Within PBEsol, Rh2CuSn (I4/mmm) is found to have a cell volume per atom of 14 A^3/atom. In the lab, Rh2CuSn (Fm-3m) shows a volume of 14.51 Å³/atom (diffraction).
Within r2SCAN, TiRh2Sn (I4/mmm) is found to have a cell volume per atom of 16 A^3/atom.
Tl3TeI (C2/m) was studied in r2SCAN+rVV10, where its cell volume per atom equals 37 A^3/atom.
Within HSE06, CdInSbS (Cm) is found to have a cell volume per atom of 30 A^3/atom.
Ag2HgPbS2Se2 (Fmm2) was studied in PBEsol, where its cell volume per atom equals 26 A^3/atom.
Ge3HfO8 (C2/m) was studied in r2SCAN, where its cell volume per atom equals 10 A^3/atom.
Within vdW-DF2, ordered Mo0.5W0.5Pt5 (C2/m) is found to have a cell volume per atom of 17 A^3/atom.
Within r2SCAN+D4, Ba2BiSbO6 (C2/m) is found to have a cell volume per atom of 16 A^3/atom. As measured, it has a volume of 15.54 Å³/atom (diffraction).
HgBr2 (Cmc21) was studied in PET-MAD-S 1.6+D3(BJ) (machine-learned potential), where its cell volume per atom equals 32 A^3/atom. As measured, HgBr2 (Cmc21) has a volume of 32.73 Å³/atom (diffraction).
NbCo2Cu (Fm-3m) was studied in SevenNet-0 (machine-learned potential), where its cell volume per atom equals 13 A^3/atom.
Within r2SCAN+D3(BJ)-ATM+SOC, Sc3ZnIn3Si2 (P-62m) is found to have a cell volume per atom of 19 A^3/atom.
In3BN3P (P3m1) (-1% biaxial strain in the (11-20) plane) was studied in optB88-vdW, where its cell volume per atom equals 15 A^3/atom.
ordered Hf1.5Ti0.5Rh (P4/mmm) was studied in HSE06, where its cell volume per atom equals 18 A^3/atom.
BaCaPBr (R-3m) was studied in r2SCAN, where its cell volume per atom equals 34 A^3/atom.
Mg2Co3Ga (R-3m) (biaxially strained by +1% in the (0001) plane) was studied in r2SCAN+rVV10, where its cell volume per atom equals 14 A^3/atom.
MgCdZn2Te4 (P-42m) was studied in PET-OMAD-S (machine-learned potential), where its cell volume per atom equals 31 A^3/atom.